Task: estimate the DFT-PBE result for Ge3SSe2 (space group P-3m1).
Answer: lowest ω_opt(Γ) (< 0 if imaginary) -107.1 1/cm

Q: What does DFT-r2SCAN give for CdAs2 (space group I4122)?
A: The theoretical band gap is 0.62 eV.
In experiments on it, the band gap is 1.0 eV (tetragonal).

Q: What does HSE06@PBE give for Ga7AlP8 (space group P-4m2) (+2.4% biaxial strain in the (001) plane)?
A: The theoretical minimum direct energy gap is 1.873 eV.

Task: estimate the GFN1-xTB (tight binding) result for GeN8Si5 (space group Pm) (uniaxial [010] strain of -1.5%).
Answer: electron effective mass 0.89 m_0

Task: estimate the PBE+U result for BaCoF6Na (space group Cc).
Answer: average volume per atom 16.7 Å³ per atom

Q: What does vdW-DF-cx give for berndtite (tin disulfide) (space group P-3m1) ((0001) in-plane biaxial strain of +0.5%) (remark: without LO-TO splitting)?
A: The highest-frequency Γ mode without LO–TO splitting is 326 1/cm.
As measured, unstrained SnS2 (P-3m1) has a highest zone-centre phonon of 339 cm⁻¹ (single crystal, room-temperature far-infrared reflectivity).

Q: What does DFT-PBEsol give for Al4CoMo2Rh (space group R-3m) (P = 12 GPa) (remark: doubtful)?
A: The spin polarization near the Fermi level is -51.79 %.

Task: estimate the DFT-PBEsol result for InC (space group Fm-3m).
Answer: volumetric mass density 7.819 g/cm^3, avg. NN distance rNN 2.379 angstrom, length of lattice vector a 4.758 angstrom and average C-site bond length (6 nearest neighbors) 2.379 angstrom

Task: estimate the rev-vdW-DF2 result for Mo3Se2Te6W (space group Cm) (uniaxial [010] strain of -1%).
Answer: theoretical minimum direct energy gap 0.915 eV

Task: estimate the DFT-PBE result for zircon-type ScPO4 (space group I41/amd) (+2% biaxial strain in the (001) plane).
Answer: lowest ω_opt(Γ) (< 0 if imaginary) 134.4 1/cm, one-third of the trace of the high-frequency dielectric tensor 3.753, long-wavelength index of refraction (isotropic average) 1.937 and linear birefringence (e-ray index minus o-ray index) 0.180

Task: estimate the rev-vdW-DF2 result for GeS4Sb2 (space group R3m) (uniaxial [11-20] strain of +4.5%).
Answer: avg. transverse strain εT -1.516 %

Task: estimate the DFT-PBE result for cubic perovskite lead titanate (relaxed from Pm-3m) (remark: doubtful: it includes the strain energy of another functional's geometry).
Answer: ΔHf -2.24 eV atom⁻¹
Experiment gives PbTiO3 (distorted CaTiO3 type, P4mm) a formation enthalpy of -286.5 kcal/mol (298 K).